Calculations on InGaO3 (space group R3c, no. 161) ((11-20) biaxial strain, ε = -1.6%) with HSE06@PBE yield a calculated bandgap energy of 3.41 eV. As measured, unstrained InGaO3 (β-Ga2O3 type, C2/m) has a band gap of 3.3 eV (approximate).
Calculations on Ruddlesden-Popper Ba2SnO4 ((001)-plane biaxial strain: +3%, cell clamped out of plane) with HSE06@PBE yield a calculated bandgap energy of 3.94 eV.
With PBE, we obtain for Ge2InSb3Se8 (space group C222, no. 21) (keeping the Ge2BiSb3Se8 lattice) a calculated bandgap energy of 0.00 eV.
With PBE0@PBE, we obtain for a 2D sheet of ordered HfSe1.5S0.5 (uniaxial Δa/a_0 = -1.6%, with a the shortest lattice vector) a calculated bandgap energy of 1.82 eV.
With rev-vdW-DF2, we obtain for ordered W0.25Mo0.75Se2 (space group Pmm2, no. 25) a calculated bandgap energy of 0.83 eV.
With HSE06@PBE, we obtain for PbGeO2 (space group Cm) (at 0.5 GPa) a calculated bandgap energy of 2.26 eV.
Calculations on a 2D sheet of ordered GaTe0.5Se0.25S0.25 with HSE06@PBE yield a calculated bandgap energy of 2.24 eV.
Calculations on a sheet of WS2 (on the lattice of WSe2) with PW91 yield a calculated bandgap energy of 0.85 eV.
Calculations on a 2D sheet of ordered Sn0.5Ge0.5As2Se4 with r²SCAN+rVV10 yield a calculated bandgap energy of 0.36 eV.
With PBEsol0, we obtain for SnSi2C3 (space group P3m1, no. 156) ((0001) biaxial strain, ε = -3%) a calculated bandgap energy of 1.31 eV.
Calculations on Na3As-type Na3Sb with PBEsol yield a calculated bandgap energy of 0.48 eV. Experimentally, it has a band gap of 1.1 eV (hexagonal, Na3As type, n-type).
With HSE06@PBE, we obtain for a 2D sheet of ordered W0.5Mo0.5Se2 (ε_biax = -1.2% in plane) (remark: doubtful: the step to a band edge, which was taken from another method's bands, may not hold here) a calculated bandgap energy of 2.04 eV.
Calculations on MgZn2O3 (space group P3m1) with HSE06@PBE yield a calculated bandgap energy of 3.05 eV. In experiments on MgZn2O3 (alloy, P63mc), the band gap is 3.99 eV (film, optical transmission).
Calculations on Al7As4Sb3 (space group R3m) (-4.5% biaxial strain in the (0001) plane, other dimensions held) with PBE yield a calculated bandgap energy of 0.24 eV. As measured, Al7As4Sb3 (alloy, F-43m) has a band gap of 1.64 eV (film, photocurrent spectrum).
Calculations on rhombohedral graphite (C) (C2/m before relaxation) with rev-vdW-DF2 yield a calculated bandgap energy of 0.00 eV. As measured, C (diamond, Fd-3m) has a band gap of 5.4 eV (0 K).
Calculations on ZnIn2Se4 (space group I-4, no. 82) ((001) biaxial strain, ε = +1.5%) with HSE06 yield a calculated bandgap energy of 1.94 eV. In the lab, unstrained ZnIn2Se4 (defect chalcopyrite, I-4) shows a band gap of 1.82 eV (298 K).